First-principles data

Task: estimate the DFT-PBEsol result for stibnite antimony trisulfide (Pnma, no. 62).
Answer: lattice parameter a 11.289 Å, lattice parameter b 3.830 Å and lattice parameter c 10.924 Å
As measured, Sb2S3 (Pnma) has a = 11.284, b = 3.822, c = 11.203 Å (diffraction, on the paper's own axes).

Q: What does r²SCANh give for lanthanum dititanate (P2_1, no. 4) (on the r2SCAN structure)?
A: The calculated band gap is 4.2 eV.
In experiments on it, the optical gap is 4.0 eV.

Task: estimate the revTPSS result for orthorhombic Ba2SiO4 (Pnma).
Answer: volume 16 A^3/atom
As measured, it has a volume of 15.84 Å³/atom (diffraction).

Task: estimate the r²SCAN0, Reuss's bound, as under hydrostatic pressure result for barium manganese fluoride (Cmc2_1, no. 36).
Answer: K0 56 GPa

Task: estimate the RPBE result for ErPt2 Laves phase.
Answer: volume 19 A^3/atom
Measurements on it find a volume of 18.11 Å³/atom (diffraction).

Q: What does revPBE give for niobium (Im-3m, no. 229)?
A: The net spin moment is 0.0 μB per atom.

Q: What does DFT-r2SCAN give for lanthanum phosphate (P2_1/c, no. 14)?
A: The lattice parameter a is 6.511 Å, the lattice parameter b is 7.098 Å, the lattice parameter c is 8.299 Å and the angle between the a and c axes is 126.42 °.
Experiment gives it a = 6.839, b = 7.075, c = 6.508 Å (monazite, P21/n setting, powder XRD, on the paper's own axes).

Q: What does PBE+D3 give for CdCl2-type cobalt chloride (R-3m, no. 166) (remark: D3 may have made this false; of the electrons alone, at long wavelengths)?
A: The refractive index is 2.76 and the birefringence is 1.17.
Experimentally, it has a refractive index of 1.51 (at 630 nm).

Q: What does r²SCAN+U with independent particles and HSE06's gap, where absorption reaches 1 per μm give for Fe2Mo3O8 (P6_3mc, no. 186) (on the r2SCAN+U structure)?
A: The calculated optical energy gap is 1.99 eV.
In experiments on it, the band gap is 1.08 eV (300 K, ellipsometry).

Task: estimate the r²SCAN+D3 result for Tl3TaS4 (I-43m).
Answer: lattice parameter a 7.672 Å
In the lab, Tl3TaS4 (I-43m) shows a = 7.67 Å (diffraction).

Task: estimate the DFT-PBEsol result for L12 ErPt3.
Answer: volume 16 A^3/atom
Measurements on ErPt3 (Pm-3m) find a volume of 16.63 Å³/atom (diffraction).

Task: estimate the PBE+U result for zinc molybdate (P-1, no. 2).
Answer: ε_inf 3.61

Q: What does PBE+D3 give for zinc-blende gallium phosphide?
A: The zone-center transverse-optic mode frequency ωTO is 359 1/cm.
When it is measured, the zone-centre TO phonon is 367 cm⁻¹ (300 K).

Task: estimate the vdW-DF3-opt2 result for lorándite AsS2Tl.
Answer: calculated direct band gap 1.51 eV
Experimentally, AsS2Tl (P21/c) has a band gap of 1.8 eV (lorandite).

Task: estimate the DFT-PBEsol result for defect stannite HgIn2Te4.
Answer: orientation-averaged shear modulus G 14.6 GPa, effective isotropic Young modulus Y 37.3 GPa, isotropic Poisson's ratio 0.279, elastic tensor component C11 41.2 GPa, elastic tensor component C12 26.0 GPa and elastic tensor component C13 20.3 GPa
In the lab, HgIn2Te4 (I-42m) shows a C11 of 43.1 GPa (defect stannite, single crystal, 77 K, ultrasonic), a C12 of 25.4 GPa (defect stannite, single crystal, 77 K, ultrasonic) and a C13 of 21.8 GPa (defect stannite, single crystal, ultrasonic pulse superposition).

Q: What does r²SCAN0 give for pyrite-type manganese ditelluride?
A: The E_form is -0.6 eV/atom.
In the lab, it shows a formation enthalpy of -125.6 kJ/mol.

Task: estimate the HSE06+D3 result for orthorhombic yttrium orthoferrite (Pnma, no. 62).
Answer: lattice parameter a 5.555 Å, lattice parameter b 7.547 Å and lattice parameter c 5.236 Å
In the lab, YFeO3 (Pnma) shows a = 5.594, b = 7.612, c = 5.281 Å (orthorhombic perovskite, powder, 300 K, Pnma setting, XRD Rietveld refinement, on the paper's own axes).

Task: estimate the r²SCAN+D3 result for barium zinc pyrophosphate (P-1, no. 2).
Answer: lattice parameter a 5.296 Å, lattice parameter b 7.269 Å, lattice parameter c 7.562 Å, angle between the b and c axes 102.48 °, angle between the a and c axes 92.27 ° and lattice angle γ 94.12 °

Task: estimate the DFT-r2SCAN result for rutile iron(II) fluoride (P4_2/mnm, no. 136).
Answer: Fe spin magnetic moment ms 3.39 Bohr magnetons
In experiments on it, the ordered moment is 4.05 μB (rutile, powder, for Fe, neutron diffraction).

Q: What does PBE0 give for EuMg2Sb2 (P-3m1, no. 164)?
A: The Eu spin magnetic moment ms is 6.97 Bohr magnetons.

Task: estimate the r²SCAN+rVV10 result for cesium (Im-3m, no. 229).
Answer: volume 117 A^3/atom
Experimentally, it has a volume of 111.66 Å³/atom (78 K, diffraction).

Task: estimate the r²SCAN+rVV10 with independent particles and HSE06's gap result for orthorhombic antimony selenide (on the r2SCAN+rVV10 structure).
Answer: ε_inf 15.2
Experimentally, it has an electronic permittivity of 13.7 (along a, 300 K, infrared reflectance).

Q: What does DFT-HSE06 give for Cu3KS2 (C2/m, no. 12) (on the r2SCAN structure)?
A: The calculated direct band gap is 1.62 eV.
As measured, Cu3KS2 (C2/m) has a band gap of 1.46 eV (powder, UV-vis absorption).

Q: What does DFT-PBE give for Li3N (P6/mmm)?
A: The E_form is -0.4 eV/atom.
Measurements on it find a formation enthalpy of -164 kJ/mol.